First-principles data

With GGA-PBE, we obtain for In substituting for Sn (site 3 of 3) in AuCu5Sn6 (P-3m1) (16.7% In) a DOS within ~0.4 eV of EF of 0.360 states/eV per atom. Calculations on ordered Zr₀.₅Ti₀.₅S (110) (P4mm) (7.4 Å film) with LDA (remark: doubtful: it includes the strain energy of another functional's geometry) yield a surface energy γ of 0.9 J m⁻². Calculations on dialuminum triselenide (010) (Cc) (13.4 Å film) with PBE0@PBE yield an ionization potential (IP) of 7.1 eV. Calculations on nickel disilicide (110) (Fm3̄m) (5.8 Å film) with GGA-PBE yield a mean distance to the closest neighbouring atom of 2.342 Å, a slab thickness between the outermost nuclei of 3.984 Å and a minimum atomic pair distance r_min of 2.316 Å. With GGA-PBEsol, we obtain for Eu₂Cl₃F (Pn3̄m) a formation enthalpy of -2.6 eV/atom. Calculations on MnCoFeNi₅ (P4/mmm) with MEAM (force field) yield a bulk elastic modulus of 180 GPa. Calculations on S substituting for As (site 3 of 7) in In3GaAl3As7 (Cm) (1 in 21) with GGA-PBEsol (remark: doubtful) yield a substitution energy E_sub of 0.0 eV. Calculations on ordered Mg₀.₅Cd₀.₅Al₀.₅In₁.₅S₄ (R3m) with LAK yield a calculated energy band gap of 2.6 eV. When ZnO (wurtzite, P63mc) is measured, the electron affinity is 4.35 eV. With HSE06@PBE, we obtain for zinc monoxide (110) (F4̄3m) (9.7 Å film) an electron affinity χ of 4.7 eV. With GGA-PBE, we obtain for In6P2As3Sb (Cm) a cell volume per atom of 30 Å³ per atom. With PBE+D3(BJ), we obtain for MoSeTe (P63mc) a lowest q = 0 optical phonon frequency ν_opt (minus sign if imaginary) of 31.33 cm⁻¹. With r²SCAN, we obtain for yttrium monoaluminate (112̄0) (R3̄c) (10.5 Å film) a calculated min. direct gap of 4.771 eV. Calculations on V_{Ga}⁰ in 3C-gallium monophosphide (32-atom cell) with GGA-PBE (remark: doubtful: the moment doesn't fit the electron count, so bands are partly filled on this k-mesh) yield a total magnetic moment per cell of 1.883 Bohr magnetons and a maximum site-projected spin moment of 0.172 Bohr magnetons. Measurements on MnFeNi (alloy, Fm-3m) find a shear modulus of 76.1 GPa (293 K). Calculations on MnFeNi (P3m1) with MACE-MPA-0 (machine-learned potential) yield a VRH shear modulus G of 74.09 GPa, an aggregate Young's modulus Y (VRH) of 186.5 GPa, an elastic stiffness coefficient c11 of 245.1 GPa, an elastic stiffness coefficient c12 of 84.89 GPa, an elastic stiffness coefficient c13 of 49.31 GPa and an elastic stiffness coefficient c33 of 302.7 GPa. Calculations on ordered GeS₀.₄Te₀.₆ (010) (Cm) (6.0 Å film) with GGA-PBEsol yield an ionization potential (IP) of 4.8 eV. With GGA-PBE, we obtain for ordered LiTa₀.₅Nb₀.₅O₃ (010) (Amm2) (13.3 Å film) an electron affinity χ of 4.3 eV. Calculations on a two-dimensional crystal of orthorhombic germanium(II) sulfide (3 layers) with LDA (remark: doubtful) yield a reciprocal of the direction-averaged inverse hole effective mass of 1.869 m₀. With rVV10, we obtain for As_{In}⁰ (next to 1 As and 5 Br) in a sheet of Bi₂In₂As₃Br₃ (20-atom cell) (remark: doubtful) an electron affinity χ of 5.1 eV. With PET-OMAD-S (machine-learned potential), we obtain for a two-dimensional crystal of ordered PbSe₀.₅S₀.₅ (remark: doubtful: the cell and its end members may not have kept one structure) a mixing enthalpy ΔH_mix with respect to PbSe and PbS in the same 2D structure of 1.976 meV atom⁻¹. With r²SCAN, we obtain for platinum dialuminide (100) (I4/mcm) (12.2 Å film) a surface energy γ of 1.5 J m⁻². Calculations on a slab cut parallel to the (112̄0) plane of ordered Cd₀.₅Hg₀.₅Te (about 7 Å thick ({110} on the underlying cubic axes), with Se for the outermost Te) with GGA-PBE yield an electron affinity χ of 4.7 eV. With GGA-PBEsol, we obtain for MgHgZnS₃ (112̄0) (P3m1) (4.0 Å film) an ionization potential (IP) of 6.4 eV. Calculations on ordered ZnTe₀.₅Se₀.₅ (P4̄m2) with PBE+U yield an enthalpy of mixing ΔH_mix from the F4̄3m end members ZnSe and ZnTe of 22.04 meV atom⁻¹. Calculations on chalcopyrite zinc tin diphosphide (110) (4.0 Å film) with vdW-DF-cx yield a surface energy γ of 0.8 J m⁻².